{"formula": "Ra₂ZnTeO₆", "sg": "Fm3̄m, #225", "xc": "HISS", "remark": "doubtful", "harmonic average of the effective mass of holes over crystal directions [m_0]": 2.391}
{"formula": "Mo₂NiRh", "sg": "Pmm2, #25", "xc": "mBEEF", "D(E) averaged from about 0.2 eV below to about 0.2 eV above EF [states/eV per atom]": 0.727, "mean magnitude of the group velocity on the Fermi surface [10⁵ m/s]": 4.140}
{"formula": "Pb₅SnS₄Se₂", "sg": "P3̄m1, #164", "case": "biaxially strained by +2.4% in the (112̄0) plane, cell otherwise fixed", "xc": "DFT (PBEsol)", "strain energy [meV atom⁻¹]": 10.76, "average in-plane normal stress (+ tensile, − compressive) [GPa]": 2.726}
{"formula": "Al₄GeO₈", "sg": "C2/m, #12", "xc": "r2SCAN meta-GGA", "harmonic average of the effective mass of holes over crystal directions [m_0]": 4.474, "highest zone-center phonon frequency of the computed cell [1/cm]": 909.8}
{"formula": "SiGeO₄", "sg": "P2₁2₁2, #18", "xc": "r2SCAN meta-GGA", "volume [A^3/atom]": 8.4}
{"formula": "Cs₅H₃F₂", "sg": "C2/m, #12", "case": "biaxially strained by +2.4% in the (001) plane, cell otherwise fixed", "xc": "PET-MAD-S 1.6 (machine-learned potential)", "strain energy [meV atom⁻¹]": 3.454, "average in-plane normal stress (+ tensile, − compressive) [GPa]": 0.731}
{"formula": "HfGeO4", "sg": "I41/a", "case": "-1.2% biaxial strain in the (001) plane", "xc": "DFT (PBEsol)", "computed minimum direct band gap [eV]": 4.423}
{"formula": "KNaNb₂O₆", "sg": "R3m, #160", "xc": "DFT (PBEsol)", "single-crystal elastic constant C44 [GPa]": 16.29, "highest zone-center phonon frequency of the computed cell [1/cm]": 908.8, "Poisson's ratio (Hill)": 0.406, "longitudinal wave speed cL in a polycrystal [km/s]": 6.330, "isotropic aggregate VS [km/s]": 2.524, "θD from elastic constants [K]": 365.7, "experimental value": "KNaNb2O6 (alloy, Amm2): Debye temperature = 513.1 K (from elastic constants, ultrasonic interferometry at 2.7-10.8 GPa)"}